Computed values

[r2SCAN, at 300 K with vibrations] Al3Cu13 (space group Amm2): r2SCAN volume at room temperature including vibrational effects = 12.14 A^3/atom
[DFT-r2SCAN] V4Mg2O9 (space group C2/c): volume per atom = 9.9 A^3/atom
[DFT-r2SCAN] PdAs (space group P-3m1): volume per atom = 19.2 A^3/atom
[r2SCAN+U] CrTi2O6 (space group C2/m): volumetric mass density = 4.78 g/cm3, ΔE vs. competing phases = 131 meV per atom
[r2SCAN+DMFT at 600 K with a fixed double counting] G-phase Co16Zr6Ge7: daylight transmittance of a 10 nm film of the metal from dynamical mean-field theory = 22 %, band gap in the paramagnetic state (DMFT optics) = 0.0 eV, ∫σ_DMFT(ω)dω/∫σ_band(ω)dω for ħω below 0.5 eV = 99 %, α(5000 nm) from DMFT = 22.2 per μm, DMFT reflectance at 5000 nm = 80 %, share of incident solar energy absorbed by a flat surface in DMFT = 39.6 %
[DFT-PBEsol] La2Te(112) (space group I4/mmm): work function = 2.86 eV
[DD-RSH-CAM with spin-orbit coupling] chalcopyrite-type ZnSiP2: offset of the lowest direct gap above the band gap calculated with DD-RSH-CAM = 0.00 eV
[DFT-r2SCAN] Au2Ni4Si7 (space group C2/m): magnetic moment per atom = 0.00 μB/atom
[DFT-HSE06] SnTi3Y4O14 (space group R-3m): magnetic moment per atom = 0.00 μB/atom
[r2SCAN+rVV10] Li2HgTl (space group P4/mmm), (111) surface: work function = 3.54 eV
[DFT-r2SCAN] Ga4Ag4Sr3(001) (space group Immm): surface energy σ = 0.80 J m-2
[DFT-r2SCAN] spinel Rh2MgO4: lattice thermal conductivity along the most conductive direction at room temperature (BTE, r2SCAN) = 55.92 W/mK, r2SCAN isotope effect P = (κ_pure − κ_nat)/κ_nat on the lattice thermal conductivity at room temperature = 0.52 %
[DFT-HSE06] Sr6CaZr(BO3)6 (space group R-3): magnetic moment per atom = 0.00 μB/atom
[anisotropic Eliashberg theory in PBEsol] AsTe2Se6 (space group C2/m): superconducting critical temperature T_c (anisotropic Migdal–Eliashberg) = 1.3 K
[r2SCAN+rVV10] Aurivillius-phase Nb2Bi2SrO9 (space group Cmc21): volumetric mass density = 7.29 g/cm3, ΔE vs. competing phases = -23 meV per atom, crystal binding energy relative to isolated atoms = 5.86 eV atom⁻¹ [expt.: density = 7.275 g/cm³ (from XRD lattice parameters)]
[r2SCANh] ZnHfN2 (space group P3m1): calculated energy gap = 3.32 eV
[DFT-HSE06] LiAsO3 (space group C2/c): calculated minimum direct energy gap = 5.50 eV, volumetric mass density = 3.44 g/cm3, ΔE vs. competing phases = 16 meV per atom [expt.: density = 3.66 g/cm³ (single crystal, pycnometry)]
[DFT-HSE06] ZrCuTlSe3 (space group Cmcm), temperature: 300: lattice contribution to the thermal conductivity at room temperature, maximum over all directions (Boltzmann transport, HSE06) = 1.33 W/mK, mean phonon thermal conductivity κ_ph at room temperature for isotopically pure material (Boltzmann transport, HSE06) = 0.92 W/mK, proportion of heat-carrying phonon scattering due to 4-phonon interactions at room temperature (Peierls-Boltzmann equation, HSE06 hybrid functional) = 19.4 %, phonon mean-free-path at a normalised accumulated thermal conductivity of 0.5 at room temperature (Peierls–Boltzmann equation, HSE06) = 2.6 nm, aa component of the lattice thermal conductivity tensor at room temperature (phonon Boltzmann equation, DFT-HSE06) = 1.33 W/mK, κ_lat along the b axis at room temperature from the phonon Boltzmann equation in HSE06 = 0.29 W/mK [expt.: thermal conductivity = 0.88 W/(m K) (295 K)]
[r2SCAN+DMFT at 600 K, paramagnetic, with an assumed rate for phonons] RuCu3O6 (space group R-3): DMFT resistivity at 600 K = 326 μΩ·cm, S (DMFT, 600 K) = -22.8 μV K⁻¹
[DFT-r2SCAN] Al3Ni2Li3 (space group P-62m): ΔE_f = -0.37 eV atom⁻¹
[DFT-r2SCAN] RbInMo2O8 (space group P-3m1): ΔE_f = -2.14 eV atom⁻¹
[r2SCAN's bands fitted to HSE06's (with spin-orbit coupling)] InZn2AgSe4 (space group I-42m): HSE06+SOC band gap of the bands used = 1.40 eV
[DFT-r2SCAN] Ag2AsSe3 (space group P-1): calculated minimum direct energy gap = 0.38 eV
[DFT-r2SCAN] ZnPd6La2 (space group P-3m1): λ⟨ω²⟩ (r2SCAN, with any SOC correction) = 28 meV², logarithmic moment ω_log of the Eliashberg spectral function at the r2SCAN level, after any spin-orbit correction = 11.0 meV
[Boltzmann equation in r2SCAN] chalcopyrite CuBSe2 (space group I-42d): proportion of κ_L due to wave-like phonon tunnelling at room temperature (Boltzmann equation, r2SCAN) = 3.00 %, κ_L anisotropy (max/min) at room temperature from the r²SCAN phonon BTE = 1.15, lattice thermal conductivity along the least conductive direction at room temperature (BTE, r2SCAN) = 6.92 W/mK, mean phonon Γ/ω at room temperature (r2SCAN BTE) = 1.40 %, orientationally averaged κ_lat at room temperature from r2SCAN = 7.26 W/mK
[Boltzmann equation in r2SCAN+rVV10] CdCu2GeTe3S (space group Cm): proportion of κ_L due to wave-like phonon tunnelling at room temperature (Boltzmann equation, r2SCAN) = 1.74 %, κ_lat anisotropy (most conductive over least conductive direction) at room temperature in r2SCAN with a dispersion correction = 1.27, smallest principal value of the lattice thermal conductivity tensor at room temperature from r²SCAN with van der Waals interactions = 3.40 W/mK, mean fractional phonon linewidth ⟨Γ/ω⟩ at room temperature from vdW-corrected r²SCAN = 2.0 %, isotropic average of the lattice thermal conductivity tensor at room temperature (Boltzmann transport, r2SCAN meta-GGA) = 3.90 W/mK
[Boltzmann equation in r2SCAN+rVV10] Bi4Mg5Ba (space group P-3m1): proportion of κ_L due to wave-like phonon tunnelling at room temperature (Boltzmann equation, r2SCAN) = 11.50 %, κ_lat anisotropy (most conductive over least conductive direction) at room temperature in r2SCAN with a dispersion correction = 1.07, smallest principal value of the lattice thermal conductivity tensor at room temperature from r²SCAN with van der Waals interactions = 1.15 W/mK, mean fractional phonon linewidth ⟨Γ/ω⟩ at room temperature from vdW-corrected r²SCAN = 5.4 %, isotropic average of the lattice thermal conductivity tensor at room temperature (Boltzmann transport, r2SCAN meta-GGA) = 1.17 W/mK
[DFT-r2SCAN] Zr3ScN4 (space group Pm-3m): r2SCAN pairing gap variation over the Fermi surface, with spin-orbit correction if any = 58 %, intrinsic London penetration depth from r²SCAN, with any correction for spin-orbit coupling = 32 nm, ξ_0 (clean limit, r2SCAN + any SOC correction) = 150 nm, λ⟨ω²⟩ (r2SCAN, with any SOC correction) = 1085 meV², logarithmic moment ω_log of the Eliashberg spectral function at the r2SCAN level, after any spin-orbit correction = 34.7 meV
[G₀W₀@r2SCAN, with spin-orbit coupling where it matters, at 300 K] GaBiO3 (space group Pcca): G0W0 hole density-of-states effective mass = 2.16 m0
[HSE06+D3] Sm2H4Se (space group R-3m): volumetric mass density = 7.09 g/cm3, ΔE vs. competing phases = -10 meV per atom
[r2SCAN+U] Mn4BiLaO12 (space group P-31m): volumetric mass density = 6.14 g/cm3, ΔE vs. competing phases = -19 meV per atom
[r2SCAN, for the best-conducting or the mean polarisation] VCo4Ga3 (space group I4/mmm) (remark: above a zero of ε1 at 0.82 eV that is too damped to count): energy of the lowest-lying plasmon mode for the most conducting or the mean polarization = 17.77 eV